Computed values

In4Bi3Sb (No. 107) by LDA => cell volume per atom 28.3 Å3/atom
CuO (P42/mmc), -2.4% uniaxial strain along [100] by HSE => cell volume per atom 10.8 Å3/atom [expt.: unstrained CuO (C2/c): volume = 10.13 Å³/atom (diffraction)]
MgZr2C (No. 194) by revTPSS => cell volume per atom 18.9 Å3/atom
Mg2NiCu3 (No. 166) by LDA => cell volume per atom 13.1 Å3/atom